## sphalerite-type cadmium selenide, (110)-oriented surface, 17.2 Å thick film
DFT-PBEsol results
ionization energy: 5.7 eV
lab value: CdSe (phase not stated): ionisation energy 6.62 eV (single crystal, (110) face, 1x1 surface)

## B2 TiCo, (110)-oriented surface, 4.2 Å thick film
DFT-PBE results
remark: doubtful
net moment: 0.0 μB/atom

## C (carbon) (R3̄m, no. 166), two-dimensional crystal, 2L
DFT (LDA) results
cleavage energy: 0.2 J/m2

## tetragonal silver iodide, two-dimensional crystal, 2L
PBE+D3 results
calculated smallest direct gap: 1.694 eV
lab value: bulk AgI (wurtzite, P63mc): band gap 2.8 eV (300 K)

## HfO₂ (hafnium oxide) (C2/m, no. 12), (100)-oriented surface, 18.9 Å thick film
DFT-r2SCAN results
surface energy: 1.9 J/m2

## Cu₃Ni₂ (C2/m, no. 12)
DFT-PBE results
bulk modulus: 167 GPa

## wurtzite aluminum arsenide
DFT-PBEsol results
energy of formation: -0.4 eV/atom
lab value: AlAs (F-43m): formation enthalpy -29 kcal/mol, or -0.629 eV/atom

## beta-iron monoboride (Pnma, no. 62)
PW91 results
density of states within about 0.2 eV of the Fermi level: 0.776 states/eV per atom
spin polarisation near the Fermi level: -75.26 %
largest spin moment on one atom: 1.201 μB
lab value: ordered moment 1.1 μB (for Fe, 4 K, magnetisation)

## PdPt₄ (C2/m, no. 12)
PET-MAD-S 1.6 (machine-learned potential) results
lowest optical phonon at the zone centre (negative if imaginary): 68.23 cm⁻¹

## Fe (iron) (Fm3̄m, no. 225), neutral vacancy, supercell of 27 atoms
DFT-PBEsol results
remark: doubtful
density of states within about 0.4 eV of the Fermi level: 1.506 states/eV per atom
spin polarisation near the Fermi level: 1.12 %
net spin moment of the cell: 3.376 μB
largest spin moment on one atom: 1.125 μB

## KNa3I4 (Pm-3m), Te substituting for I (next to 6 Na), 1 in 16
PBE+D3(BJ) results
calculated widest gap near the Fermi level: 2.835 eV
calculated gap between filled and empty levels: 0.000 eV

## AgW₃ (Cmmm, no. 65), (010)-oriented surface, 6.6 Å thick film
DFT-PBEsol results
mean distance to the nearest neighbour: 2.672 Å
distance between the film's outermost nuclei: 4.581 Å
shortest distance between two atoms: 2.622 Å

## ordered In₀.₇₅Al₀.₂₅As (R3m, no. 160)
DFT-PBEsol results
lattice constant a: 4.234 Å
lattice constant c: 41.50 Å

## Ca4ZnO5 (I4/m), (110) surface, 10.6 Å film
DFT-PBE results
electron affinity: 1.4 eV

## ZnIn2 (I4/mcm), (101) surface, 8.4 Å film
DFT-PBE results
work function: 4.0 eV

## Ni₇Fe₃Mn₂ (Fmmm, no. 69), Ni-site Ag (next to 4 Fe, 4 Mn and 4 Ni), 14.3% Ag doping
DFT-PBEsol results
density of states within about 0.4 eV of the Fermi level: 0.964 states/eV per atom
spin polarisation near the Fermi level: -26.76 %
net spin moment of the cell: 18.24 μB
largest spin moment on one atom: 3.013 μB

## Fe₂BaPAs (I4mm, no. 107), (100)-oriented surface, 7.8 Å thick film
RPBE results
remark: doubtful
density of states within about 0.2 eV of the Fermi level: 1.450 states/eV per atom

## Al₂CuNi (P4/mmm, no. 123)
DFT-PBEsol results
energy of formation: -0.5 eV/atom

## ordered AlP₀.₄As₀.₆ (I4̄m2, no. 119), (100)-oriented surface, 4.0 Å thick film
r2SCAN+D4 results
remark: doubtful: it includes the strain energy of another functional's geometry
surface energy: 0.8 J/m2

## ordered SnS₀.₅Se₀.₅ (Pmc2₁, no. 26), two-dimensional crystal, 3L
DFT-r2SCAN results
calculated smallest direct gap: 1.227 eV

## AlNaSi (P4/nmm, no. 129), (100)-oriented surface, 8.2 Å thick film
DFT-PBEsol results
electron affinity: 3.3 eV

## Si₂CGe (P3m1, no. 156), (112̄0)-oriented surface, 3.5 Å thick film
DFT-PBE results
ionization energy: 4.5 eV

## BiSbTe₃, neutral Te vacancy defect (next to 1 Bi and 2 Sb) in a sheet, supercell of 20 atoms
HSEsol results
remark: doubtful
ionization energy: 4.9 eV

## CdBrI (P3m1, no. 156)
PBE+D3(BJ) results
volume: 32 Å³/atom